DFT results

CrN (space group No. 187) | GGA-PBE | magnetization M: 0.00 μB/atom
Ti₂ReMn₃ (space group No. 194) | r²SCAN | formation energy: -0.20 eV atom⁻¹
LuNiGe (space group No. 62) | r²SCAN | formation energy: -0.83 eV atom⁻¹
KCuZnS2 (space group I-4m2) | r²SCAN | volume: 19.9 A^3/atom
CoF₂ (space group No. 164) | r²SCAN | calculated energy band gap: 1.69 eV
LaY₃S₆ (space group No. 11) | HSE06 | calculated smallest direct gap: 1.88 eV
Ta₂ICl (space group No. 174) | HSE06 | calculated energy band gap: 0.00 eV
CsPbBiBr₆ (space group No. 7) | r2SCAN+rVV10 | calculated density: 5.36 g/cc | energy of cohesion: 2.89 eV atom⁻¹
LaIr₂Si (space group No. 141) | GGA-PBE | bulk modulus K: 160 GPa
CrTi₂O₅ (space group No. 51) | r2SCAN+U | maximum atomic magnetic moment μ_max: 2.87 μB | volume magnetization μ_0M: 0.00 T | energy advantage of parallel spin alignment over the best alternative arrangement: -186 meV per magnetic atom
LiBaMg (space group No. 74) | r²SCAN | volume: 34.8 A^3/atom
CuS₂ (space group No. 58) | GGA-PBE | volume: 16.7 A^3/atom [experimental value: CuS2 (P21): volume = 15.46 Å³/atom (293 K, diffraction)]
NaAg₂TaS₄ (space group No. 121) | r2SCAN+rVV10 | volume: 24.1 A^3/atom
Cs₆Cr₅S₈ (space group No. 8) | r²SCAN | magnetization M: 0.00 μB/atom
WZ AlAs | r2SCAN+rVV10 | volume: 22.7 A^3/atom [experimental value: AlAs (F-43m): volume = 22.67 Å³/atom (diffraction)]
TiMnCuBe₃ (space group No. 160) | r²SCAN | calculated density: 4.91 g/cc | energy relative to competing phases: 183 meV per atom | energy of cohesion: 3.93 eV atom⁻¹ | DOS at E_F: 0.73 per eV per atom
Tl₇Fe₂O₂Cl₈ (space group No. 139) | GGA-PBEsol | magnetization M: 0.00 μB/atom
Ba3OsON4 (space group I4/mcm) | r²SCAN | magnetization M: 0.00 μB/atom
Mn₃Cl₈ (space group No. 12) | r2SCAN+U+rVV10 | magnetization M: 0.00 μB/atom
MgRhH (space group No. 123) | r²SCAN | calculated density: 6.44 g/cc | energy relative to competing phases: -61 meV per atom | energy of cohesion: 3.62 eV atom⁻¹ | DOS at E_F: 0.24 per eV per atom
CsCaRu₄As₄ (space group No. 123) | r2SCAN+rVV10 | formation energy: -0.62 eV atom⁻¹
Na₂MgMn₃Cl₁₁ (space group No. 8) | r2SCAN+U | calculated density: 2.57 g/cc | energy relative to competing phases: 36 meV per atom
V3As4O15 (space group P1) | r2SCAN+U | formation energy: -1.77 eV atom⁻¹
delafossite YCuO₂ (space group No. 166) | r2SCAN+rVV10 | calculated density: 5.05 g/cc | energy relative to competing phases: 36 meV per atom | energy of cohesion: 6.16 eV atom⁻¹